When Pb$_{7}$SiC$_{4}$ (space group P3m1) is calculated with rVV10, the volume is 25.4 Å³ per atom. When SnGe (space group Amm2) is calculated with LDA, the volume is 22.1 Å³ per atom. We ran HSE06 on CaCoF$_{5}$ (space group C2/m) and found that its volume is 14.7 Å³ per atom. We ran r2SCAN on Cd$_{3}$Zn$_{3}$S$_{2}$Se$_{4}$ (space group Pm) (-0.8% biaxial strain in the (001) plane) and found that its volume is 24.3 Å³ per atom. When WCo$_{4}$NiSi$_{9}$ (space group R3m) (-3.6% uniaxial strain along [1-100]) is calculated with PBEsol, the volume is 12.7 Å³ per atom. We ran PBEsol on Ti$_{2}$FeAuCo$_{2}$Al$_{2}$ (space group P$\bar{4}$m2) (-1.5% biaxial strain in the (001) plane) and found that its volume is 12.8 Å³ per atom. When Li$_{3}$NbS$_{2}$Se$_{2}$ (space group Cc) (Cc order with 53% unlike pairs) is calculated with HSE06, the volume is 29.4 Å³ per atom. We ran PET-MAD-S 1.6 (machine-learned potential) on CoNi2CuSn4 (space group P3m1) and found that its volume is 17.3 Å³ per atom. When CrFe$_{3}$PtNi (space group Pm) is calculated with PBEsol (remark: doubtful), the volume is 11.7 Å³ per atom. We ran SevenNet-0 (machine-learned potential) on Ag$_{7}$Ga$_{2}$ (space group P$\bar{3}$m1) (+1% uniaxial strain along [0001]) and found that its volume is 17.8 Å³ per atom. We ran rev-vdW-DF2 on SnTeS$_{4}$ (space group P2/m) and found that its volume is 23.7 Å³ per atom. Experimentally, unstrained In3S4 (Fd-3m) has a volume of 22.02 Å³/atom (diffraction). When In3S4 (space group Cmmm) (-1% uniaxial strain along [010]) is calculated with PET-MAD-S 1.6 (machine-learned potential), the volume is 22.6 Å³ per atom. We ran LDA on NpMn2Si2 (space group P4/mmm) and found that its volume is 14.4 Å³ per atom. We ran MS1 on YSn$_{3}$ (space group P4/mmm) and found that its volume is 25.4 Å³ per atom. When PbCu$_{2}$TiS$_{4}$ (space group I222) (at 3 GPa) is calculated with PBEsol, the volume is 18.6 Å³ per atom. When CH3F (space group P21/c) is calculated with PET-OMat-S+D3(BJ) (machine-learned potential), the volume is 9.2 Å³ per atom. We ran r2SCAN on Sc$_{4}$SiGe$_{3}$ (space group Cm) and found that its volume is 18.8 Å³ per atom. When C6H10Cl4N4Pd (space group P-1) is calculated with rVV10, the volume is 12.4 Å³ per atom. We ran HSE06 on Hf$_{2}$Co$_{2}$Ag (space group P4/mbm) and found that its volume is 15.9 Å³ per atom. When NaCl-type SnAs is calculated with HSE06, the volume is 23.6 Å³ per atom. Experimentally, Li2Si3O7 (Pbcm) has a volume of 11.95 Å³/atom (298 K, diffraction). When Li$_{2}$Si$_{3}$O$_{7}$ (space group Pbcm) is calculated with HSE06, the volume is 12.0 Å³ per atom. We ran r2SCAN on Fe$_{6}$InGa$_{3}$Al$_{2}$ (space group Cm) (remark: doubtful) and found that its volume is 13.7 Å³ per atom. Experiment gives C6H18Si2S (C2/c) a volume of 10.43 Å³/atom (100 K, diffraction). We ran PET-MAD-S 1.6+D3(BJ) (machine-learned potential) on C6H18Si2S (space group C2/c) and found that its volume is 9.9 Å³ per atom. Experimentally, BaYAgTe3 (Cmcm) has a volume of 31.42 Å³/atom (diffraction). We ran r2SCAN on BaYAgTe$_{3}$ (space group Cmcm) and found that its volume is 32.8 Å³ per atom.